First-principles data

When AlB2-type NbB2 in P6/mmm is calculated with DFT (PBE), the density is 6.838 g/cm3, the ⟨dNN⟩ is 2.012 angstrom, the lattice parameter along the a axis is 3.109 angstrom, the c is 3.324 angstrom and the average distance from the Nb site to its 12 nearest neighbors is 2.446 angstrom. Measurements on it find a density of 7 g/cm³ (ε, hexagonal, theoretical density) and a = 3.09, c = 3.31 Å (C32). When In3GaO6 in R32 is calculated with DFT (PBEsol), the density is 7.073 g/cm3, the ⟨dNN⟩ is 2.053 angstrom, the lattice parameter along the a axis is 5.392 angstrom and the c is 28.54 angstrom. We ran rev-vdW-DF2 on Cd2Si2P3I3 in Cm and found that its density is 5.003 g/cm3, its ⟨dNN⟩ is 2.596 angstrom, its lattice parameter along the a axis is 20.84 angstrom, its cell length b is 3.736 angstrom, its c is 6.565 angstrom and its angle β between the conventional lattice vectors a and c is 101.5 °. We ran DFT (PBEsol) on wurtzite SiGe in P6₃mc, #186 and found that its density is 3.946 g/cm3, its ⟨dNN⟩ is 2.392 angstrom, its lattice parameter along the a axis is 3.898 angstrom, its c is 6.440 angstrom and its average distance from the Si site to its 4 nearest neighbors is 2.397 angstrom. We ran DFT (PBE) on CrMoN2 in Pmm2 and found that its density is 7.943 g/cm3, its ⟨dNN⟩ is 2.099 angstrom, its lattice parameter along the a axis is 2.733 angstrom, its cell length b is 2.796 angstrom, its c is 4.814 angstrom and its average distance from the Cr site to its 6 nearest neighbors is 2.088 angstrom. When WReS3Se in P3m1 is calculated with rVV10, the density is 7.881 g/cm3, the ⟨dNN⟩ is 2.455 angstrom, the lattice parameter along the a axis is 3.251 angstrom, the c is 25.10 angstrom and the average distance from the Re site to its 6 nearest neighbors is 2.462 angstrom. When NaBiZr2O6 in P4mm is calculated with DFT (PBE) (remark: doubtful), the density is 5.744 g/cm3. When η-Cu₂In in P6₃/mmc, #194 is calculated with DFT (PBE), the density is 8.623 g/cm3, the ⟨dNN⟩ is 2.618 angstrom, the lattice parameter along the a axis is 4.475 angstrom, the c is 5.373 angstrom and the average first-shell bond length around the Cu site is 2.836 angstrom. As measured, it has a = 4.27, c = 5.24 Å (NiAs type). We ran DFT (PBE) on WHf₂SiO₈ in P2, #3 and found that its density is 8.815 g/cm3, its ⟨dNN⟩ is 1.900 angstrom, its lattice parameter along the a axis is 4.614 angstrom, its cell length b is 5.511 angstrom, its c is 5.174 angstrom and its angle β between the conventional lattice vectors a and c is 93.74 °. When Sn in P6₃/mmc, #194 is calculated with DFT (PBEsol), the density is 5.694 g/cm3, the ⟨dNN⟩ is 2.818 angstrom, the lattice parameter along the a axis is 4.606 angstrom, the c is 15.07 angstrom and the min. NN distance for Sn is 2.816 angstrom. When Sn (phase not stated) is measured, the density is 7.3 g/cm³ (293 K, higher of two allotrope values). When Hf2ZrSiO8 in Cmmm is calculated with r2SCAN meta-GGA, the density is 7.428 g/cm3, the ⟨dNN⟩ is 1.920 angstrom, the lattice parameter along the a axis is 6.574 angstrom, the cell length b is 6.612 angstrom, the c is 6.215 angstrom and the average distance from the Si site to its 6 nearest neighbors is 1.830 angstrom. When Zr2Fe4SnC in P4/mmm is calculated with DFT (PBEsol), the density is 8.649 g/cm3, the ⟨dNN⟩ is 2.524 angstrom, the lattice parameter along the a axis is 4.160 angstrom, the c is 5.952 angstrom and the average first-shell bond length around the Zr site is 2.667 angstrom. When Ru2NiCu3 in P-3m1 is calculated with DFT (PBE), the density is 9.906 g/cm3, the ⟨dNN⟩ is 2.570 angstrom, the lattice parameter along the a axis is 2.622 angstrom, the c is 12.71 angstrom and the average distance from the Ru site to its 12 nearest neighbors is 2.622 angstrom. We ran r2SCAN meta-GGA on Sr₂HfPbO₆ in Fm3̄m, #225 and found that its density is 7.547 g/cm3, its ⟨dNN⟩ is 2.230 angstrom, its lattice parameter along the a axis is 8.331 angstrom and its average distance from the Pb site to its 6 nearest neighbors is 2.125 angstrom. We ran DFT (PBE) on CdZnO₂ in R3m, #160 and found that its density is 5.962 g/cm3, its ⟨dNN⟩ is 2.049 angstrom, its lattice parameter along the a axis is 3.428 angstrom, its c is 17.23 angstrom and its average distance from the O site to its 4 nearest neighbors is 2.122 angstrom. We ran DFT (PBE) on Al₂SbAs in P4̄m2, #115 and found that its density is 3.885 g/cm3, its ⟨dNN⟩ is 2.560 angstrom, its lattice parameter along the a axis is 4.230 angstrom, its c is 5.986 angstrom and its average distance from the Al site to its 4 nearest neighbors is 2.593 angstrom. We ran DFT (PBE) on rock-salt ScN in Fm3̄m, #225 (biaxially strained by -0.75% in the (001) plane) and found that its density is 4.327 g/cm3, its ⟨dNN⟩ is 2.236 angstrom, its d_min(N–first shell) is 2.236 angstrom, its distance from N to its farthest first-shell neighbor is 2.262 angstrom and its ε⊥ (normal to the (001) plane) is 0.406 %. As measured, unstrained ScN (cubic, Fm-3m) has a density of 4.21 g/cm³ (theoretical (fully dense) density). When In3BAs4 in Pm is calculated with DFT (PBE), the density is 5.414 g/cm3, the ⟨dNN⟩ is 2.390 angstrom, the lattice parameter along the a axis is 6.800 angstrom, the cell length b is 4.090 angstrom, the c is 7.224 angstrom and the angle β between the conventional lattice vectors a and c is 90.08 °. When B1 YSb is calculated with r2SCAN meta-GGA, the density is 5.838 g/cm3, the ⟨dNN⟩ is 3.106 angstrom, the lattice parameter along the a axis is 6.212 angstrom and the average distance from the Sb site to its 6 nearest neighbors is 3.106 angstrom. As measured, YSb (Fm-3m) has a density of 5.97 g/cm³ (298 K) and a = 6.165 Å (single crystal, 293 K, single-crystal X-ray diffraction). When Mg₄SeTe₃ in P3m1, #156 is calculated with DFT (PBEsol), the density is 3.687 g/cm3, the ⟨dNN⟩ is 2.700 angstrom, the lattice parameter along the a axis is 4.476 angstrom, the c is 14.51 angstrom and the average distance from the Mg site to its 4 nearest neighbors is 2.737 angstrom. When Ga13Ge2 in R-3m is calculated with r2SCAN meta-GGA, the density is 5.001 g/cm3, the ⟨dNN⟩ is 2.420 angstrom, the lattice parameter along the a axis is 8.315 angstrom, the c is 17.49 angstrom and the average first-shell bond length around the Ga site is 2.590 angstrom. We ran DFT (PBE) on W₂TeO₉ in Cmmm, #65 and found that its density is 5.822 g/cm3, its ⟨dNN⟩ is 1.917 angstrom, its lattice parameter along the a axis is 7.448 angstrom, its cell length b is 12.78 angstrom, its c is 3.831 angstrom and its average distance from the Te site to its 6 nearest neighbors is 1.925 angstrom. We ran DFT (PBE) on Mg2ZnS3 in P3m1 and found that its density is 2.634 g/cm3, its ⟨dNN⟩ is 2.408 angstrom, its lattice parameter along the a axis is 3.965 angstrom, its c is 9.731 angstrom and its average distance from the Mg site to its 4 nearest neighbors is 2.447 angstrom. When MgSnO₂ in P6̄m2, #187 is calculated with DFT (PBEsol), the density is 4.721 g/cm3, the ⟨dNN⟩ is 2.237 angstrom, the lattice parameter along the a axis is 3.875 angstrom, the c is 4.733 angstrom and the average distance from the Sn site to its 5 nearest neighbors is 2.289 angstrom.